Computed values

Formula, Symmetry, Case, experiment, Functional, Volume [Å³/atom]
SiSn, "I-4m2, #119", -, -, SCAN, 21
beta-PdZn, "P4/mmm, #123", -0.8% uniaxial strain along [001], unstrained PdZn (P4/mmm): volume 14.06 Å³/atom (diffraction), PBE, 14
Sr2ZrTiO6, "Fm-3m, #225", -, -, LAK, 13
beta-MnAu, -, -, -, PBE, 16
TaS, "P-6m2, #187", -, -, PBEsol, 15
Na2Zn2CSe, P4mm, +3% uniaxial strain along [110], -, PBEsol, 18
Mg2MnSe3, "C2/m, #12", +1% biaxial strain in the (100) plane, -, PBEsol, 20
Ba2LaNbO6, "C2/m, #12", +1% biaxial strain in the (100) plane, unstrained Ba2LaNbO6 (C2/m): volume 16.10 Å³/atom (diffraction), PET-MAD-S 1.6 (machine-learned potential), 16